| Crystal | Symmetry | System | Functional | Remark | Result | lab value |
|---|---|---|---|---|---|---|
| HfSiC2 | P3m1 | - | MACE-MPA-0 (machine-learned potential) | doubtful: it relaxed to a cell whose proportions differ from the given one's by over 8% | elastic stiffness c44 50.68 GPa; Hill-averaged Poisson ratio 0.356; vL (polycrystal) 5.593 km s⁻¹; shear sound speed (polycrystalline) 2.642 km s⁻¹; Debye temperature ΘD from the average sound velocity 376.2 K | - |
| CdCS3 | R-3c | - | SevenNet-0+D3(BJ) (machine-learned potential) | - | average volume per atom 19.8 Å³ per atom | - |
| fluorite-type CoSi2 | - | at 20 GPa | r2SCAN meta-GGA | - | average volume per atom 11.5 Å³ per atom | CoSi2 (Fm-3m) at ambient pressure: volume 12.87 Å³/atom (diffraction) |
| ZnGeN2 | R3m | - | PET-OMAD-S (machine-learned potential) | - | elastic stiffness c44 68.84 GPa; Hill-averaged Poisson ratio 0.287; vL (polycrystal) 6.620 km s⁻¹; shear sound speed (polycrystalline) 3.620 km s⁻¹; Debye temperature ΘD from the average sound velocity 532.5 K | - |
| Ir | - | at 10 GPa | rev-vdW-DF2 | - | calculated band gap Eg 0.00 eV | Ir (fcc, Fm-3m) at ambient pressure: band gap 0 eV (a metal, no gap) |
| PbHgO2 | R-3m | - | DFT (PBEsol) | - | compression modulus 61 GPa | - |
| ordered In0.5Ga0.5N | P-4m2 | - | revPBE | - | frequency of the lowest Γ-point optical mode (negative values denote imaginary frequencies) 133.2 1/cm | - |
| zinc-blende InSb | F-43m | at 4 GPa | DFT (PBEsol) | without LO-TO splitting | highest optical phonon frequency at Γ 193 1/cm | InSb (zinc blende, F-43m) at ambient pressure: highest zone-centre phonon 180 cm⁻¹ (Raman spectroscopy) |